First-principles data

compound, symmetry, system, functional, remark, calculated E_gap [eV], measured
S6Sc5Y(010) surface, C2/m, d_slab = 11.0 Å, hybrid DFT (HSE06), -, 0.0, -
LiFePb2O6, -, "(010) film, about 8 Å thick (on the ordered crystal's own axes), with Hf for the outermost Pb", DFT (r2SCAN), -, 0.0, -
AgIn(10-10) surface, P6/mmm, d_slab = 8.2 Å, DFT (r2SCAN), -, 0.0, -
Au2Ir2Mg8RhRu3, Pm, -, mBEEF, -, 0.0, -
vacancy-ordered double perovskite Cs2TeCl6, Fm-3m, "(111) surface, 18.1 Å film", PBE0@PBE, -, 4.2, "bulk Cs2TeCl6 (Fm-3m): optical gap = 2.51 eV (powder, optical absorption edge)"
CmCl3(10-10) surface, P63/m, d_slab = 12.7 Å, hybrid DFT (HSE06), -, 5.3, -
α-cristobalite O2Si(001) surface, P41212, d_slab = 5.3 Å, DFT (LDA), -, 3.5, "bulk O2Si (amorphous, fused silica): band gap = 9.0 eV (298 K)"
Se6TiV2, C2/m, -, HISS, -, 0.0, -
tetragonal O3W, P4/nmm, -, HSE12, -, 2.1, O3W (P21/c): band gap = 2.68 eV (bulk)
Ca2Cl2OS, C2, -, HSE06+D3, -, 3.5, -
CaHI, P4/nmm, "2D sheet, 2L", TASK, -, 5.1, -
Te4Ti3(110) surface, C2/m, d_slab = 3.6 Å, r2SCAN+SOC, -, 0.0, -
Zr3Zn4In2, C2/m, "(001) surface, 14.7 Å film", DFT (LDA), -, 0.0, -
CGeSiSn(010) surface, Pmm2, d_slab = 13.2 Å, DFT (r2SCAN), -, 0.0, -
GaIn3N5Sc(100) surface, Imm2, d_slab = 5.2 Å, HISS, "doubtful: the cells may differ in a second way, such as a distortion that only some of them made, so their differences needn't come from the stated change", 1.0, -
Pb3CdSnS5, R3m, "(11-20) surface, 6.1 Å film", hybrid DFT (HSE06), -, 0.7, -
InTi3, Pm-3m, -, PBEsol+SOC, -, 0.0, -
AlPd3Pt4, Fmmm, -, DFT (r2SCAN), -, 0.0, -
Hg2STe2Zn(11-20) surface, P3m1, d_slab = 6.5 Å, hybrid DFT (HSE06), -, 1.8, -
CaMg2P2O8, P-3, -, hybrid DFT (HSE06), -, 6.8, -
AuCa2Pt, P4/mmm, -, hybrid DFT (HSE06), -, 0.0, -
Pb2Pt(100) surface, I4/mcm, d_slab = 7.0 Å, r2SCAN+SOC, -, 0.0, -
CdMgTe2(110) surface, Pmc21, d_slab = 7.9 Å, HSE12s, -, 2.8, -
Al3GaLa(100) surface, I4mm, d_slab = 10.6 Å, hybrid DFT (HSE06), -, 0.0, -